Calculated properties

formula	space group	system	theory	remark	result	measured
orthorhombic ordered PbZr₀.₅Hf₀.₅O₃	#25	+1% biaxial strain in the (001) plane	HSE06@PBE	-	calculated Eg (direct) 3.595 eV	-
tetragonal ordered AgAl₀.₅Ga₀.₅Te₂	#82	-	MS2	-	mh* (harmonic average over directions) 0.228 mₑ	-
orthorhombic SnSi₂O₆	#21	at 2 GPa	PET-OMAD-S (machine-learned potential)	-	volume per atom 16 Å³ per atom	-
trigonal ordered Hf₀.₅Ti₁.₅NbN₃	#156	-	PBEsol	-	ρ 8.136 g/cm^3; average nearest-neighbour interatomic distance 2.148 Å; lattice parameter a 3.044 Å; cell length c 15.06 Å; average nearest-neighbor distance at the 6-coordinate Ti site 2.125 Å	-
Cu2CdSnTe4	I-42m	+2.4% biaxial strain in the (001) plane	PET-OMAD-S (machine-learned potential)	-	strain energy 4.827 meV per atom; mean in-plane stress σ∥ (positive = tensile) 1.091 GPa	-
tetragonal Bi₂TiAlO₆	#123	at 6 GPa	r2SCAN	-	dilatation ΔV/V -2.799 %	-
rhombohedral ordered K₀.₅Li₀.₅Ta₀.₅Nb₀.₅O₃	#146	-	revPBE	doubtful	formation energy -2.4 eV/atom	-
rhombohedral TaCr₃Si₄	#146	-	PBEsol	-	volume per atom 13 Å³ per atom	-
tetragonal Ge₂SiN₄	#122	-2.4% biaxial strain in the (001) plane	PBEsol	-	lattice parameter a 6.596 Å; cell length c 6.824 Å; ρ 5.131 g/cm^3; average nearest-neighbour interatomic distance 1.772 Å; shortest bond length from Ge to its first coordination sphere 1.845 Å; distance from Ge to its farthest first-shell neighbor 1.851 Å	-
cubic potassium fluoride	#225	+3.6% biaxial strain in the (111) plane, other dimensions held	PBE+D3(BJ)	-	strain energy 9.090 meV per atom; mean in-plane stress σ∥ (positive = tensile) 2.272 GPa	-
rhombohedral scandium orthoaluminate	#161	at 4 GPa	rigid-ion Morse (force field)	-	lowest zone-centre optic mode frequency (negative when imaginary) 233.7 cm-1	-
Bi2Sb2SeTe5	R3m	-0.75% biaxial strain in the (0001) plane	PBE+D3(BJ)	-	lattice parameter a 4.253 Å; cell length c 60.07 Å; ρ 7.298 g/cm^3; average nearest-neighbour interatomic distance 3.033 Å; shortest bond length from Se to its first coordination sphere 3.008 Å; distance from Se to its farthest first-shell neighbor 3.069 Å	-
rutile germanium oxide	-	+0.8% biaxial strain in the (001) plane	rigid-ion Morse (force field)	without LO-TO splitting	highest phonon wavenumber at q = 0 (without LO–TO splitting) 958 cm-1	unstrained GeO2 (rutile-type, P42/mnm): highest zone-centre phonon = 873 cm⁻¹ (300 K, micro-Raman spectroscopy)
trigonal WSiC₂	#156	-	PBEsol	-	bulk modulus 234 GPa	-
jadeite (NaAlSi₂O₆)	-	+1.5% biaxial strain in the (001) plane	r2SCAN	-	volume per atom 10 Å³ per atom	unstrained NaAlSi2O6 (C2/c): volume = 10.03 Å³/atom (150 K, diffraction)
orthorhombic ordered Ta₁.₅Nb₁.₅Al₂	#38	-	PBE	-	volume per atom 17 Å³ per atom	-